DFT results

PBE+D3(BJ) run on HfVS4 (P2/m) finished: magnetic moment = 0.2 μ_B/atom
DFT-PBEsol run on Fe3Ni2 (R-3m) finished: magnetic moment = 1.9 μ_B/atom; vs experiment: Fe0.6Ni0.4 (alloy, Fm-3m): saturation moment per atom = 1.673 μB (5 K, SQUID magnetometry)
WC run on MnFeCo6Pt2Ni6 (I-42m) finished: magnetic moment = 1.2 μ_B/atom
DFT-PBEsol run on MnRh, (110) film, about 8 Å thick, with Re for the outermost Mn finished: magnetic moment = 0.7 μ_B/atom